Calculated properties

* Cd₅Mg₃S₇Se (space group P3m1): MACE-MPA-0 (machine-learned potential) bulk modulus K 50 GPa
* B2 NiMn (space group Pm-3m), -2% biaxial strain in the (001) plane: MEAM (force field) atomic volume 12.4 Å3/atom; vs observed: unstrained NiMn (Pm-3m): volume 13.23 Å³/atom (diffraction)
* TiZrGe₂Si₂ (space group C2): GGA-PBEsol electronic DOS in a window of about ±0.2 eV centered on the Fermi energy 0.351 states/eV per atom
* NbTaAg₂O₆ (space group R3): MACE-MPA-0 (machine-learned potential) bulk modulus K 124 GPa
* HfWN2 (space group Cm): rev-vdW-DF2 electronic DOS in a window of about ±0.4 eV centered on the Fermi energy 0.360 states/eV per atom, total energy with respect to the C2/m-ordered phase 2.882 meV atom⁻¹
* CaSc2SnO6 (space group R-3): GGA-PBE electron effective mass 0.66 m_0
* NiCoW₈Si₂ (space group P422), -1.5% biaxial strain in the (001) plane: GGA-PBEsol atomic volume 13.8 Å3/atom
* Ge₃Si₃N₈ (space group Pm): GGA-PBEsol d_min(Ge–first shell) 1.809 Å, longest Ge–neighbour distance in the first coordination sphere 1.868 Å
* InScN₂ (space group P4/mmm): HSEsol calculated min. direct gap 2.182 eV
* Ga4Se3S (space group P3m1): PBE+D3(BJ) (remark: doubtful) mass per unit volume 4.806 g cm⁻³, cell length c 15.73 Å
* HAuO₂ (space group Pnma), at 10 GPa: r²SCAN mass per unit volume 9.680 g cm⁻³, mean nearest-neighbour (NN) spacing 1.373 Å, shortest Au nearest-neighbor distance 1.994 Å
* SnHfS₄ (space group P2/m): HSE calculated electronic band gap 0.50 eV